Calculations on hexagonal Mo₃CrC₂N₂ (space group P-6m2) with SevenNet-l3i5 (machine-learned potential) yield a volume per atom of 10 Å³ per atom.
Calculations on H5P3O10 (space group P-1) with LDA yield a volume per atom of 9 Å³ per atom.
Experimentally, Ge (Fd-3m) has a volume of 22.64 Å³/atom (298 K, diffraction). Calculations on orthorhombic germanium (space group Cmcm) with Tersoff (force field) yield a volume per atom of 23 Å³ per atom.
In experiments on C (Fmmm), the volume is 8.74 Å³/atom (diffraction). With LDA, we obtain for C (space group Fmmm) a volume per atom of 9 Å³ per atom.